{"compound": "TiRuSi", "space_group": "P-62m", "system": "on the lattice of TiCoSi", "method": "HSE06", "calculated bandgap energy [eV]": 0.00}
{"compound": "Ca4Fe", "space_group": "Pm-3m", "system": "at the lattice parameters of Ca4Pt", "method": "LDA", "magnetic moment per atom [Bohr magnetons per atom]": 0.33}
{"compound": "PdNiF6", "space_group": "R-3", "method": "HSE06", "lowest q = 0 optical phonon frequency ν_opt (minus sign if imaginary) [cm^-1]": 138.6}
{"compound": "Ba3MgN2O", "space_group": "P4/mmm", "method": "PBEsol", "modulus of rigidity (Hill average) [GPa]": 25.93, "VRH Young's modulus [GPa]": 67.99, "c11 [GPa]": 91.38, "c12 [GPa]": 31.07, "c13 [GPa]": 46.58, "c33 [GPa]": 118.7}
{"compound": "HfSnGe2O8", "space_group": "Cmm2", "method": "r2SCAN", "heat of formation [eV atom⁻¹]": -2.25}
{"compound": "VAu4", "space_group": "I4/m", "measured": "saturation moment per atom = 0.2013 μB (pulsed-field magnetization)", "method": "r2SCAN", "remark": "not the ground state", "magnetic moment per atom [Bohr magnetons per atom]": 0.44}
{"compound": "Cd6SnO8", "space_group": "Fm-3m", "method": "PBEsol", "modulus of rigidity (Hill average) [GPa]": 46.13, "VRH Young's modulus [GPa]": 123.4, "c11 [GPa]": 184.3, "c12 [GPa]": 98.45, "c44 [GPa]": 48.39, "polycrystalline Poisson's ratio ν (Hill average)": 0.338}
{"compound": "Be2Zn3CdS4Te2", "space_group": "P1", "method": "HSE06", "B0 [GPa]": 65}